Simulation summary

We ran PET-OMat-S (machine-learned potential) on FePd₂Ni₆ (space group C2/m) and found that its volume is 12.0 Å^3/atom.

We ran r2SCAN+D3(BJ) on Pb₄H₆Cl₁₀Si₄ (space group P-1) (at 3 GPa) and found that its volume is 20.6 Å^3/atom.

When B2 MnRh is calculated with DFT (r2SCAN), the volume is 13.8 Å^3/atom. Experiment gives it a volume of 14.10 Å³/atom (diffraction).

When Ti₃Mo₅ (space group P4/mmm) is calculated with DFT (PBEsol), the volume is 15.3 Å^3/atom.

We ran optB88-vdW on ZrNi₄Zn₂Ge (space group P4/mmm) and found that its volume is 13.1 Å^3/atom.

We ran DFT (PBEsol) on MoMnAs (space group P4/nmm) (+1.5% uniaxial strain parallel to [100]) and found that its volume is 15.1 Å^3/atom.

We ran SevenNet-l3i5 (machine-learned potential) on Ag₈Pd (space group P-3m1) and found that its volume is 17.7 Å^3/atom.

We ran PET-OMat-S (machine-learned potential) on YCuHf2N4 (space group Cmcm) and found that its volume is 12.1 Å^3/atom.